Calculated properties

rock-salt zinc telluride
functional: PET-OMAD-S (machine-learned potential)
V/N: 22.7 Å³/atom
lab value: ZnTe (F-43m): volume 28.22 Å³/atom (diffraction)

MgCd3Te4 [Amm2]
functional: PBEsol
V/N: 34.0 Å³/atom

Mg2SeTe [R-3m, rhombohedral], uniaxial strain ε = +1% along [1-100]
functional: SOGGA11
V/N: 23.2 Å³/atom

SrPdPt2O6 [Cmmm]
functional: SevenNet-0 (machine-learned potential)
V/N: 12.9 Å³/atom

Mg3AuAl3Si2 [P-62m, hexagonal]
functional: rVV10
V/N: 18.1 Å³/atom

NbWMo3 [Cmcm]
functional: HSE06
V/N: 15.9 Å³/atom

Al2SnS [I-42d, tetragonal]
functional: PBEsol
V/N: 24.5 Å³/atom

Ga4AlP5 [Imm2]
functional: PET-OMat-S (machine-learned potential)
V/N: 20.9 Å³/atom